Crystal, Symmetry, System, Method, Remark, Highest-frequency Γ mode without LO–TO splitting [cm⁻¹], measured
SiGe7, Pmm2, under +1.5% shear between [100] and [010], LDA, without LO-TO splitting, 397, -
gallium(III) phosphide, F-43m, using the InP cell parameters, PBE+D3(BJ), without LO-TO splitting, 267, "unstrained GaP (zinc blende, F-43m): highest zone-centre phonon = 367 cm⁻¹ (Raman spectroscopy)"
PdNiSi2, Pmn21, -, SevenNet-0 (machine-learned potential), doubtful: it relaxed to a cell whose proportions differ from the given one's by over 8%; without LO-TO splitting, 372, -
InGaSeTe, P-6m2, -0.5% biaxial strain parallel to (0001), PBE+D3(BJ), without LO-TO splitting, 279, -
RuNiSi, F-43m, -, PBEsol, without LO-TO splitting, 294, -
wurtzite indium(III) nitride, P63mc, -2.4% biaxial strain parallel to (11-20), PBEsol, without LO-TO splitting, 574, "InN (F-43m): highest zone-centre phonon = 457 cm⁻¹ (film, Raman scattering)"
hexagonal diamond Si, P63/mmc, +0.8% uniaxial strain along [0001], modified Tersoff (force field), without LO-TO splitting, 616, "unstrained Si (4-layer polytype, P63/mmc): highest zone-centre phonon = 516 cm⁻¹ (powder, Raman at room temperature)"
Pb3ZnS2Se2, Cm, -, LDA, without LO-TO splitting, 317, -
GeSb2Se2Te2, I-4m2, -, PET-MAD-S 1.6 (machine-learned potential), without LO-TO splitting, 135, -
In2Cu, Fm-3m, "+1.6% strain along [001], no Poisson relaxation", LDA, without LO-TO splitting, 160, -
CdZnS2, P3m1, -, MACE-MPA-0 (machine-learned potential), without LO-TO splitting, 304, -
ferrous selenide, -, atomically thin sheet, PBEsol, doubtful; without LO-TO splitting, 348, -